| formula | space group | case | method | remark | E_vac − E_CBM [eV] | experimental value |
|---|---|---|---|---|---|---|
| zinc oxide (ZnO) | Pbca | (001) surface plane, thickness t = 8.4 Å | vdW-DF2 | - | 5.18 | ZnO (P63mc): electron affinity 4.42 eV (photoemission ionisation energy minus band gap) |
| CsAg3Se2 | C2/m | (100) surface plane, thickness t = 7.6 Å | sX-LDA | - | 3.19 | - |
| ordered In0.5Ga0.25Al0.25Te | I-42m | (100) surface plane, thickness t = 8.3 Å | HISS | - | 4.87 | - |
| KSnH | P21/m | (010) surface plane, thickness t = 6.9 Å | r2SCAN+SOC | - | 1.36 | - |
| ordered Sn0.6Ge0.4Se2 | C2/m | 2D form, 1-layer | r2SCAN+D3(BJ) | - | 5.57 | - |
| YWN3 | C2/m | (010) surface plane, thickness t = 3.6 Å | r2SCAN+SOC | - | 4.12 | - |
| MgCdS2 | R3m | (11-20) surface, 6.1 Å film | r2SCAN | - | 3.43 | - |
| Ga2SiSe | I-42d | (110) surface plane, thickness t = 10.0 Å | r2SCAN | - | 4.22 | - |
| Ba2InO3F | P4/nmm | (100) surface plane, thickness t = 4.2 Å | PBEsol | - | 2.66 | - |
| cadmium metagermanate perovskite | Pnma | (001) surface plane, thickness t = 10.5 Å | r2SCAN+D3(BJ)-ATM | - | 5.22 | - |
| MgS2 | R-3m | (11-20) surface plane, thickness t = 7.9 Å | PBEsol | - | 4.04 | - |
| SrVZnF6 | P312 | (11-20) surface, 5.4 Å film | HSE06 | - | 2.20 | - |
| SnGe2 | Imma | (110) surface plane, 4.0-Å-thick slab passivated with hydrogen | HSE06 | - | 2.43 | - |
| PtSnMoS6 | P312 | sheet, 3 layers | LDA | - | 5.86 | - |
| SrAg2GeS4 | I222 | (001) surface, 7.6 Å film | r2SCAN | - | 3.55 | - |
| BaHfSe3 | Cmcm | (110) surface plane, thickness t = 10.0 Å | r2SCAN | - | 3.63 | - |
| Sr3BeN2O | P4/mmm | (110) surface plane, thickness t = 10.6 Å | BEEF-vdW | - | 2.35 | - |
| calcium hydride iodide (CaHI) | P4/nmm | 2D form, 2-layer slab | HSE06+D3 | - | 2.45 | - |
| germanium-III | - | (100) surface plane, 11.9-Å-thick slab passivated with hydrogen | rMS-RPBEl | - | 3.68 | - |
| BaZnO2 | Pna21 | (100) surface, 9.5 Å film | LDA | - | 1.45 | - |
| Na4CdAs2 | R-3m | (11-20) surface plane, thickness t = 7.7 Å | r2SCAN | - | 3.14 | - |
| Bi2Sb2S3Te3 | - | neutral Te vacancy (6-fold site) in a sheet, 20-atom cell | PBEsol+D3(BJ) | - | 4.69 | - |
| Mg4CdTe5 | R3m | (11-20) surface, 6.8 Å film | HSE06 | - | 3.15 | - |
| PtSe2 | R-3m | sheet, 3 layers | r2SCAN+rVV10 | - | 4.64 | - |
| Cs3ReO4 | I-42m | (100) surface plane, thickness t = 13.4 Å | r2SCAN | - | 1.55 | - |
| KAsF6 | C2/m | (001) surface, 16.8 Å film | PBEsol | - | 4.18 | - |
| ordered Cd0.4Zn0.6S0.2Te0.8 | R3m | (11-20) surface plane, thickness t = 6.5 Å | PBEsol | - | 3.70 | - |
| MgZn2Se3 | I-4m2 | (100) surface plane, thickness t = 8.1 Å | PBEsol+D3 | - | 3.71 | - |
| Hf2SnS5Se | - | neutral Se on the S site (Se_S) (site 2 of 5) in a sheet, 27-site supercell | MS-B86bl | doubtful | 5.24 | - |
| thallium nitrite (TlNO2) | P3121 | (10-10) surface plane, thickness t = 15.9 Å | r2SCAN+rVV10 | doubtful: the cells may differ in a second way, such as a distortion that only some of them made, so their differences needn't come from the stated change | 3.31 | - |
| hafnia (HfO2) | C2/m | (010) surface plane, thickness t = 11.8 Å | LDA | - | 3.09 | HfO2 (phase not stated): electron affinity 2.7 eV |
| InSiS3 | C2/m | 2D form, 1-layer | mTASK | - | 3.81 | - |